Simulation summary

We ran r2SCAN+D3 on Ni2MnGa (Fm-3m) and found that its cell volume per atom is 11.8 Å³ per atom.
In the lab, NaAsS2 (P21/c) shows a volume of 23.13 Å³/atom (diffraction). When NaAsS2 (P2_1/c, No. 14) is calculated with AM05, the cell volume per atom is 24.1 Å³ per atom.
Experiment gives V3Si (Pm-3n) a volume of 13.24 Å³/atom (diffraction). We ran HSE06 on A15 V3Si and found that its cell volume per atom is 12.6 Å³ per atom.
Experiment gives Be2SiO4 (R-3) a volume of 8.82 Å³/atom (diffraction). When phenakite (Be2SiO4) is calculated with PBEsol, the cell volume per atom is 8.8 Å³ per atom.
Experimentally, LaC2 (I4/mmm) has a volume of 16.95 Å³/atom (diffraction). We ran optB88-vdW on tetragonal LaC2 (I4/mmm, No. 139) and found that its cell volume per atom is 17.0 Å³ per atom.
When chalcopyrite ZnSiP2 (I-42d, No. 122) is calculated with HSE06+D3, the cell volume per atom is 18.4 Å³ per atom.
We ran r2SCAN on Na2IrO3 (C2/m) and found that its cell volume per atom is 11.3 Å³ per atom.
Measurements on Cr2Ti (P63/mmc) find a volume of 14.05 Å³/atom (diffraction). We ran revPBE+D3 on C14 Cr2Ti (P6_3/mmc, No. 194) and found that its cell volume per atom is 12.8 Å³ per atom.